Simulation summary

1. Cs2CrI3Br [Fmm2]: r2SCAN+U largest atomic moment 3.59 μB, magnetisation 0.00 T, lead of parallel spins over the best other order -1 meV per magnetic atom
2. FeI2 [Ibam]: r2SCAN+rVV10 largest atomic moment 3.42 μB, magnetisation 0.00 T, lead of parallel spins over the best other order -9.9 meV per magnetic atom [measured: FeI2 (P-3m1): ordered moment = 3.7 μB (for Fe)]
3. ZrVF6 [Fm-3m]: r²SCAN largest atomic moment 2.22 μB, magnetisation 0.00 T, lead of parallel spins over the best other order -6 meV per magnetic atom
4. MnTiBr5 [P-1]: r2SCAN+U+rVV10 largest atomic moment 4.53 μB, magnetisation 0.00 T, lead of parallel spins over the best other order -2 meV per magnetic atom